First-principles data

crystal & space group & case & functional & remark & result & measured \\
\hline
post-perovskite MgGeO3 & Cmcm & -1% biaxial strain in the (100) plane & PBEsol & - & energy difference ΔE with respect to the unstrained lattice 2.603 meV atom⁻¹; average in-plane stress (tensile positive) -4.644 GPa & - \\
Co7Au & Fm-3m & - & EAM (force field) & without LO-TO splitting & highest Γ-point phonon frequency 282 cm^-1 & - \\
Ba4TeSe3 & R-3m & - & B3PW91 & - & calculated E_gap 2.9 eV & - \\
Mn2FeNi intermetallic & Pmm2 & - & LAK & - & near-Fermi-level density of states (DOS, window half-width ≈ 0.2 eV) 1.073 states/eV per atom; average electron speed at the Fermi level 2.219 10⁵ m/s & - \\
ZrMo2O8 & Pmn21 & -2% uniaxial strain along [001] & r2SCAN+SOC & - & calculated E_gap 3.6 eV & - \\
lanthanum cobalt gallium boride LaCo2Ga2B & P4/mmm & - & SCAN+rVV10 & - & magnetic moment 0.3 μ_B/atom & - \\
calcium zinc silicide Ca2ZnSi & Amm2 & - & HISS & - & calculated E_gap 0.0 eV & - \\
MoNAs & C2/m & - & PBEsol & - & E_form 0.0 eV per atom & - \\
Rh3PtGa2 & P2/m & - & r2SCAN+SOC & - & calculated E_gap 0.0 eV & - \\
palladium copper sulfide PdCuS2 & Pmna & - & PET-OMAD-S (machine-learned potential) & - & Hill shear modulus 13.23 GPa; aggregate Young's modulus Y (VRH) 37.75 GPa; Hill-averaged Poisson ratio 0.427; polycrystalline longitudinal elastic wave velocity vl 4.356 km/s; vt (polycrystal) 1.554 km/s; elastic Debye temperature θD 201.6 K & - \\
carbon disulphide & Cmce & under 1.5 GPa pressure & PET-OMAD-S+D3(BJ) (machine-learned potential) & doubtful: it relaxed to a cell whose proportions differ from the given one's by over 8% & average volume per atom 20 Å³ per atom & - \\
potassium gold hydride K2AuH5 & I4mm & - & PBEsol+D3 & - & E_form -0.2 eV per atom & - \\
antiperovskite Sr3PbO & Pm-3m & - & optB88-vdW & - & average volume per atom 28 Å³ per atom & volume 27.32 Å³/atom (diffraction) \\
gallium aluminum phosphide GaAlP2 & P-4m2 & biaxially strained by +0.5% in the (001) plane & r2SCAN & - & strain perpendicular to the (001) plane -0.457 % & - \\
rhombohedral aluminium carbide & R-3m & biaxially strained by -1.5% in the (11-20) plane & PBEsol & - & average volume per atom 11 Å³ per atom & unstrained Al4C3 (R-3m): volume 11.42 Å³/atom (diffraction) \\
indium zinc rhodium oxide InZnRhO4 & Imma & - & PBEsol & - & conduction-band effective mass 0.49 m_0 & - \\
calcium copper nitride Ca2CuN2 & C2/m & - & r2SCAN & without LO-TO splitting & highest Γ-point phonon frequency 640 cm^-1 & - \\
magnesium cadmium zinc oxide MgCdZnO3 & P63mc & - & PBEsol & - & average volume per atom 13 Å³ per atom & - \\
cubic BAs & F-43m & - & PET-OMat-S (machine-learned potential) & - & mean phonon thermal conductivity κph at a temperature of 300 K 1023 W/m-K; isotopically pure lattice thermal conductivity κ_pure at 300 K, averaged over x, y and z 1156 W/m-K & thermal conductivity 1000 W/(m K) (zincblende, single crystal, grown by CVT with NH4I) \\
lithium bismuth antimonide Li6BiSb & P4/mmm & - & PET-OMAD-S (machine-learned potential) & - & average volume per atom 18 Å³ per atom & - \\
LaAg4Zn2 intermetallic & I4/mmm & - & HSE06 & - & calculated E_gap 0.0 eV & - \\
calcium cadmium zinc oxide CaCdZnO3 & P21/m & - & PET-OMAD-S (machine-learned potential) & without LO-TO splitting & highest Γ-point phonon frequency 494 cm^-1 & - \\
Ge2Sn5Si & Cmm2 & - & r2SCAN & - & lowest zone-centre optic mode frequency (negative when imaginary) 44.37 cm^-1 & - \\
scandium indium nitride ScInN2 & P3m1 & uniaxially strained by -1.5% along [1-100] & r2SCAN & - & ⟨ε⊥⟩ 0.572 % & - \\
silver aluminum disulfide & P42/m & - & HSE06 & - & calculated direct gap Eg,dir 4.067 eV & AgAlS2 (chalcopyrite, I-42d): band gap 3.13 eV \\
LaYGaAl intermetallic & Amm2 & - & HSE06 & - & K0 56 GPa & - \\
downeyite (selenium(IV) oxide) & - & - & rVV10 & - & calculated E_gap 3.1 eV & - \\
MgLuPt2Al2 intermetallic & P-3m1 & - & r2SCAN+rVV10 & - & near-Fermi-level density of states (DOS, window half-width ≈ 0.2 eV) 0.407 states/eV per atom & - \\
barium copper gold oxide Ba2CuAuO4 & P4/mmm & biaxially strained by -1% in the (100) plane & PBEsol & - & c lattice constant 9.034 Å; calculated density 7.652 g/cc; average nearest-neighbor distance 2.123 Å; shortest Cu nearest-neighbour distance 1.881 Å; distance from copper to the furthest atom in its first coordination sphere 1.913 Å; strain perpendicular to the (100) plane 0.666 % & - \\
Rh2CuGa intermetallic & Fm-3m & - & HSE06 & - & near-Fermi-level density of states (DOS, window half-width ≈ 0.2 eV) 0.499 states/eV per atom; average electron speed at the Fermi level 6.792 10⁵ m/s & - \\
potassium platinum selenide K2PtSe2 & Immm & - & r2SCAN & - & static dielectric constant 9 & - \\
calcium cadmium copper arsenide Ca3Cd2Cu2As4 & P-3m1 & - & PET-MAD-S 1.6+D3(BJ) (machine-learned potential) & - & lowest zone-centre optic mode frequency (negative when imaginary) 50.58 cm^-1 & - \\